Computed values

Formula, Space group, Functional, V/N [Å³/atom], experiment
CsZnPdF6, Imma, r2SCAN meta-GGA, 16.4, -
Ni2CoMn3(PO4)6, P1, r²SCAN+U, 11.6, -
La5Ni2Ga3, Cmcm, r2SCAN meta-GGA, 24.9, -
La3Mg3IrIn2, P-62m, r2SCAN meta-GGA, 26.9, -
Pd3SnO6, Cmmm, r2SCAN meta-GGA, 11.7, -
Ca3Th2ZrN6, C2/m, r2SCAN meta-GGA, 15.7, -
erbium monosilicide, Cmcm, r2SCAN meta-GGA, 20.8, volume 20.49 Å³/atom (diffraction)
Rb3Tl2PuO6, C2/m, r²SCAN+U, 20.1, -
CuGa, C2/m, r2SCAN meta-GGA, 14.0, -
Ba2NiIrZn6, R-3m, r2SCAN meta-GGA, 21.5, -
Pb3SnSe4, P4/mmm, r²SCAN+rVV10, 28.4, -
UPuO4, R-3m, r²SCAN+U, 13.4, -
K2Ag2HgCl6, C2/m, r²SCAN+rVV10, 26.3, -
MgPtAl3, P21/m, r2SCAN meta-GGA, 17.7, -
KGdO2, P63/mmc, r2SCAN meta-GGA, 16.6, -
C13H12FNO4, P-1, r²SCAN+rVV10, 9.2, -
Cu5Au4Al, P-1, r2SCAN meta-GGA, 14.2, -
Sc2Cr4Fe3C3, C2/c, r2SCAN meta-GGA, 11.7, -
Na2Ca3US6, C2/m, r2SCAN meta-GGA, 23.0, -
BaBe2AsP, I4mm, r2SCAN meta-GGA, 18.9, -
TlCuSbBr6, C2, r²SCAN+U+rVV10, 32.7, -
AuCr4Se8, F-43m, r2SCAN meta-GGA, 21.8, -
Ba2Co(PO4)2, P21/c, r²SCAN+U, 14.7, volume 14.55 Å³/atom (diffraction)
Nb6VRh, Pm-3, r2SCAN meta-GGA, 17.2, -
YAuOS, P2221, r2SCAN meta-GGA, 21.2, -
TlHgPuBr6, P-31c, r²SCAN+U, 37.4, -
nickel aluminate, Cm, r²SCAN+U, 9.3, -
Cs2ZnTe2, Ibam, r²SCAN+rVV10, 41.9, -
Y2MgZn2, Cmmm, r2SCAN meta-GGA, 23.2, -
MgCoPdO4, Imma, r²SCAN+U, 11.1, -
SrGe2O5, Cmce, r2SCAN meta-GGA, 11.4, -
LaRuPd2Ga4, R-3m, r2SCAN meta-GGA, 17.8, -